DFT results

Sr2CdS3 [Immm] / evGW0@r2SCAN / computed direct band gap 3.552 eV
BaO$_3$ [Aea2, No. 41] / DD-r2SCANH / computed direct band gap 6.166 eV
MgZn3Se3Te [Pmm2], on the lattice of CdZn3Se3Te / HSE / computed direct band gap 2.078 eV
hafnium trisulfide (HfS$_3$) [P2$_1$/m, No. 11], +4.5% [010] uniaxial strain, lateral dimensions fixed / SOGGA11-X / computed direct band gap 3.938 eV; vs measured: HfS3 (monoclinic ZrSe3-type, P21/m): smallest direct gap = 2.3 eV (nanostructure, UV-vis-NIR absorption)
Li$_2$YAlSeS$_3$ [Pm, No. 6] / HSE / computed direct band gap 2.656 eV
TlAuI$_2$ [C2/m, No. 12], +1% [001] uniaxial strain, lateral dimensions fixed / DD-r2SCANH / computed direct band gap 3.588 eV
Mg$_4$ZnO$_5$ [R-3m, No. 166], at 12 GPa / HSE / computed direct band gap 5.826 eV
SrMg3SnN4 [Cm], +0.75% biaxial strain in the (001) plane / GW (G₀W₀@HSE06) / computed direct band gap 2.513 eV